Within r2SCAN meta-GGA, hcp scandium [P6₃/mmc] is found to have a ΔVZP/V_static of 0.39 % of volume, an average atomic volume at 300 K of 25.20 Å³/atom, a mass density at 300 K of 2.96 g/cm^3, a B_static of 57 GPa, a B(0 K) of 56 GPa and a B(300 K) of 55 GPa. When it is measured, the volume is 24.97 Å³/atom (diffraction), the density is 3 g/cm³ (298 K) and the bulk modulus is 56.7 GPa (α, hcp, 300 K).

ordered Zr₀.₂₅Ti₀.₇₅N [Pm-3m] was studied in r2SCAN meta-GGA, where its ΔVZP/V_static equals 0.71 % of volume, its average atomic volume at 300 K equals 10.36 Å³/atom, its mass density at 300 K equals 5.83 g/cm^3, its B_static equals 279 GPa, its B(0 K) equals 272 GPa and its B(300 K) equals 268 GPa.

Within r2SCAN meta-GGA, CrB-type VB [Cmcm] is found to have a ΔVZP/V_static of 0.77 % of volume, an average atomic volume at 300 K of 9.06 Å³/atom, a mass density at 300 K of 5.66 g/cm^3, a B_static of 286 GPa, a B(0 K) of 278 GPa and a B(300 K) of 276 GPa. Measurements on it find a volume of 9.43 Å³/atom (diffraction) and a density of 5.6 g/cm³ (orthorhombic, theoretical density).